Compound	Symmetry	Case	Theory	Result	experiment
GaIn3P3As	Cm	+1.2% equibiaxial strain in (001)	HSE06	lattice constant a 13.86 Å; lattice constant b 4.177 Å; lattice constant c 7.110 Å; density 4.777 g/cm³; mean distance to the nearest neighbour 2.493 Å; shortest distance from In to its first shell of neighbours 2.542 Å	-
HgAg2GeSSe3	Cm	+0.5% equibiaxial strain in (001)	r2SCAN	lattice constant a 8.283 Å; lattice constant b 8.342 Å; lattice constant c 7.214 Å; density 6.134 g/cm³; mean distance to the nearest neighbour 2.412 Å; shortest distance from Ag to its first shell of neighbours 2.494 Å	-
RuB2	Pmmn	-1% biaxial strain in the (100) plane	r2SCAN	lattice constant a 2.890 Å; lattice constant b 4.596 Å; lattice constant c 3.998 Å; density 7.672 g/cm³; mean distance to the nearest neighbour 1.927 Å; shortest distance from B to its first shell of neighbours 1.819 Å	RuB2 (Pmmn): a = 2.865 Å (neutron powder diffraction, on the paper's own axes); unstrained RuB2 (Pmmn): density = 7.567 g/cm³ (X-ray)
In6Zr3HfMg2	I4mm	at p = 4.5 GPa	r2SCAN	lattice constant a 4.384 Å; lattice constant c 26.09 Å; density 7.878 g/cm³; mean distance to the nearest neighbour 3.075 Å; shortest distance from Mg to its first shell of neighbours 3.076 Å; longest distance from Mg to its first shell of neighbours 3.100 Å	-
tetragonal LaVO4	I41/amd	+3% uniaxial strain along [001]	PBEsol	lattice constant a 7.356 Å; lattice constant c 6.688 Å; density 4.659 g/cm³; mean distance to the nearest neighbour 1.838 Å; shortest distance from V to its first shell of neighbours 1.719 Å; longest distance from V to its first shell of neighbours 1.719 Å	unstrained LaVO4 (I41/amd): a = 7.458, c = 6.542 Å (X-ray diffraction)
CuPd2Mg	Fm-3m	-	r2SCAN	lattice constant a 6.104 Å; density 8.781 g/cm³; mean distance to the nearest neighbour 2.643 Å	-
V2HfO4	I4_1/amd	-	PBEsol	lattice constant a 6.558 Å; lattice constant c 6.478 Å; density 8.209 g/cm³; mean distance to the nearest neighbour 2.079 Å	-
tetradymite-type Bi2Te2Se	R-3m	-3% axial strain in the [1-100] direction	r2SCAN+D3(BJ)	lattice constant a 4.215 Å; lattice constant c 31.19 Å; density 7.663 g/cm³; mean distance to the nearest neighbour 3.031 Å; shortest distance from Te to its first shell of neighbours 3.020 Å; longest distance from Te to its first shell of neighbours 3.036 Å	unstrained Bi2Te2Se (kawazulite, R-3m): density = 8.08 g/cm³ (calculated from X-ray cell); unstrained Bi2Te2Se (tetradymite-type, ordered Te/Se layers, R-3m): a = 4.307, c = 30.051 Å (300 K, hexagonal setting, powder XRD)
Sr3BaS4	P4/mmm	-	r2SCAN	lattice constant a 4.355 Å; lattice constant c 12.29 Å; density 3.765 g/cm³; mean distance to the nearest neighbour 3.021 Å	-
AlIn4PAs4	Imm2	at p = 1.5 GPa	HSE06	lattice constant a 4.194 Å; lattice constant b 4.194 Å; lattice constant c 29.70 Å; density 5.194 g/cm³; mean distance to the nearest neighbour 2.550 Å; shortest distance from In to its first shell of neighbours 2.549 Å	-
Au2CuSn	R3m	-	r2SCAN	lattice constant a 4.311 Å; lattice constant c 14.11 Å; density 12.64 g/cm³; mean distance to the nearest neighbour 2.631 Å; shortest distance from Cu to its first shell of neighbours 2.612 Å; longest distance from Cu to its first shell of neighbours 2.669 Å	-
VGe2	I4/mmm	-	r2SCAN	lattice constant a 3.259 Å; lattice constant c 8.177 Å; density 7.502 g/cm³; mean distance to the nearest neighbour 2.638 Å	-
Nb3Ta2Ti	P4/mmm	+3% axial strain in the [110] direction	r2SCAN	lattice constant a 3.324 Å; lattice constant c 9.763 Å; density 10.61 g/cm³; mean distance to the nearest neighbour 2.805 Å; shortest distance from Nb to its first shell of neighbours 2.795 Å; longest distance from Nb to its first shell of neighbours 2.918 Å	-
SrBa3N4I2	P1	-	r2SCAN	lattice constant a 4.397 Å; lattice constant b 7.300 Å; lattice constant c 8.607 Å; density 5.118 g/cm³; mean distance to the nearest neighbour 2.226 Å	-
Al2NiRh	P4/mmm	-	PBEsol	lattice constant a 2.931 Å; lattice constant c 5.807 Å; density 7.175 g/cm³; mean distance to the nearest neighbour 2.513 Å; shortest distance from Rh to another atom 2.567 Å	-
SrSnP2O8	C2/m	-	r2SCAN	lattice constant a 8.074 Å; lattice constant b 5.261 Å; lattice constant c 7.538 Å; density 4.118 g/cm³; mean distance to the nearest neighbour 1.658 Å; β of the conventional cell 93.49 °	SrSnP2O8 (C2/c): density = 4.146 g/cm³ (single crystal, 298 K, X-ray density, single-crystal X-ray diffraction)